With DFT (r2SCAN), we obtain for ordered Hg0.4Cd0.6Se0.2S0.8 [I-4m2, #119] a modulus of elasticity in shear of 15 GPa and a modulus of elasticity of 42 GPa.

Calculations on As2Se2S (401) [C2/m, #12] with r2SCAN+rVV10 yield a surface energy σ of 0.21 J/m^2.

Calculations on Li4Ni3V3Sb2O16 [Cm, #8] with r2SCAN+U yield a volume per atom of 10.2 Å3/atom.

With DFT (r2SCAN), we obtain for Ca2Sn3O8 [C2/m, #12] a volume per atom of 13.9 Å3/atom.

Calculations on BaPbO2 [C2/c] with hybrid DFT (HSE06) yield a calculated min. direct gap of 2.65 eV and a calculated Eg (with SOC) of 2.58 eV.

Calculations on TiMnPt2 (103) [P4/mmm, #123] with DFT (r2SCAN) yield a work function Φ of 4.41 eV.

With DFT (r2SCAN), we obtain for tetragonal triiron boride [I-4, #82] a modulus of elasticity in shear of 95 GPa and a modulus of elasticity of 246 GPa. In the lab, Fe3B (amorphous) shows a Young's modulus of 175.5 GPa (293 K).

Calculations on θ-dinickel silicide [P6_3/mmc, #194] with DFT (r2SCAN) yield a modulus of elasticity in shear of 68 GPa and a modulus of elasticity of 185 GPa. As measured, Ni2Si (Pnma) has a Young's modulus of 160.88 GPa.

With DFT (r2SCAN), we obtain for Na3SbTe3 (201) [P2_13, #198] a surface energy σ of 0.26 J/m^2.

Calculations on MgCdFe4O8 [F-43m] with r2SCAN+U yield an incompressibility of 171 GPa.

Calculations on Sr3Si2As4 [C2/c] with DFT (r2SCAN) yield a volume per atom of 27.1 Å3/atom. In the lab, Sr3Si2As4 (C2/c) shows a volume of 26.78 Å³/atom (diffraction).

With r2SCAN+DMFT at 600 K with a fixed double counting and no 4f levels on trivalent Ce, we obtain for CeCrGe3 [P6_3/mmc, #194] a magnetic-ion PDOS normalized to the total DOS at the poorer DMFT gap edge (0 when the gap is absent or determined by a wide band) of 0.00 % and a DMFT average long-lived local moment per Cr atom of 1.88 μ_B.

With the calculation of magnetocrystalline anisotropy (cubic symmetry alone, to second order), we obtain for antiperovskite tetrairon mononitride a self-consistent r2SCAN magnetocrystalline anisotropy constant K of 0.00 MJ/m³, a MCA energy per magnetic atom calculated self-consistently with r²SCAN of 0.000 meV, a magnetic anisotropy field μ₀H_K calculated self-consistently with r²SCAN of 0.0 T, a self-consistent r2SCAN energy-product limit of 0 kJ/m³ and a hardness parameter κ from self-consistent r2SCAN calculations of 0.00.

Calculations on Fe4Ni5 [I4/mmm, #139] with DFT (r2SCAN) yield a highest magnetic moment on any atom of 3.04 μ_B, a spontaneous magnetization of 1.80 T, an unsigned degree of spin polarisation at EF of 69 % and an E(lowest non-FM order) − E(FM) of 73 meV per magnetic atom.

With r2SCAN+rVV10, we obtain for ZrTaP [Pnma, #62] a calculated VBM–CBM gap of 0.00 eV.

Calculations on CoGa4Al [I4/mcm, #140] with DFT (PBEsol) yield a modulus of elasticity in shear of 41 GPa and a modulus of elasticity of 109 GPa.